Simulation summary

WB4 (space group P63/mmc); AM05; volume: 8.1 Å³ per atom
hcp Hf (space group P63/mmc); r2SCAN, at 300 K with vibrations; volume: 22.5 Å³ per atom [measured: volume = 22.35 Å³/atom (diffraction)]
B1 lithium fluoride; MACE-MPA-0 (a learned potential that was trained on PBE), at its own relaxed structure and not DFT's; volume: 8.6 Å³ per atom [measured: volume = 8.17 Å³/atom (diffraction)]
marcasite-type ruthenium diantimonide; PBE0; volume: 21.0 Å³ per atom [measured: volume = 21.05 Å³/atom (diffraction)]
Hg3Tl2Se4 (space group C2/c, no. 15); r2SCAN0; volume: 29.4 Å³ per atom [measured: volume = 27.26 Å³/atom (293 K, diffraction)]
Ca2N (space group R-3m); r2SCAN0; volume: 24.1 Å³ per atom [measured: volume = 24.02 Å³/atom (298 K, diffraction)]
monoammonium arsenate (space group I-42d, no. 122); DFT (LDA); volume: 8.9 Å³ per atom [measured: volume = 9.53 Å³/atom (diffraction)]
nickel hexathiohypodiphosphate (space group C2/m, no. 12); DFT (PBEsol); volume: 18.2 Å³ per atom
ferrous aluminate (space group Fd-3m, no. 227); DFT (PBE); volume: 9.9 Å³ per atom [measured: volume = 9.69 Å³/atom (diffraction)]
Fe2BP3O12 (space group P63/m); r2SCAN0; volume: 11.4 Å³ per atom [measured: volume = 11.52 Å³/atom (293 K, diffraction)]
cubic mercury(II) telluride (space group F-43m, no. 216); RPBE; volume: 38.5 Å³ per atom [measured: volume = 33.50 Å³/atom (diffraction)]
Nb2Rb3AsSe11 (space group Cc, no. 9); r2SCAN+D4; volume: 29.6 Å³ per atom [measured: volume = 29.12 Å³/atom (diffraction)]
tetragonal scheelite BiVO4 (space group I41/a); optB86b-vdW; volume: 12.8 Å³ per atom [measured: BiVO4 (Pbcn): volume = 13.44 Å³/atom (diffraction)]
double perovskite Cs2NaFeCl6 (space group Fm-3m); hybrid DFT (HSE06); volume: 28.5 Å³ per atom [measured: volume = 27.64 Å³/atom (300 K, diffraction)]
AlTi2N MAX phase; optB88-vdW; volume: 13.2 Å³ per atom
elemental sodium (space group Im-3m, no. 229); B3LYP; volume: 37.0 Å³ per atom [measured: volume = 37.98 Å³/atom (78 K, diffraction)]
1T-titanium disulphide; DFT (PBEsol); volume: 18.3 Å³ per atom [measured: volume = 18.96 Å³/atom (diffraction)]
LaIn3 (space group Pm-3m); optB88-vdW; volume: 27.4 Å³ per atom
Rb2In2Te6O16 (space group P-1, no. 2); rVV10; volume: 17.7 Å³ per atom [measured: volume = 17.27 Å³/atom (298 K, diffraction)]
high-temperature germanium disulphide; SCAN; volume: 27.4 Å³ per atom [measured: volume = 25.78 Å³/atom (diffraction)]
CdK3B5O10 (space group P2_1/c, no. 14); DFT (LDA) (remark: it relaxed far from the starting structure); volume: 12.7 Å³ per atom [measured: volume = 13.75 Å³/atom (296 K, diffraction)]
molybdenum boron carbide (space group Cmcm, no. 63); SCAN; volume: 10.3 Å³ per atom
indium trifluoride (space group R-3c, no. 167); LAK; volume: 14.4 Å³ per atom [measured: volume = 15.19 Å³/atom (diffraction)]
TaCl3 (space group C2/m); DFT (r2SCAN); volume: 24.4 Å³ per atom [measured: TaCl3 (Fd-3m): volume = 41.17 Å³/atom (diffraction)]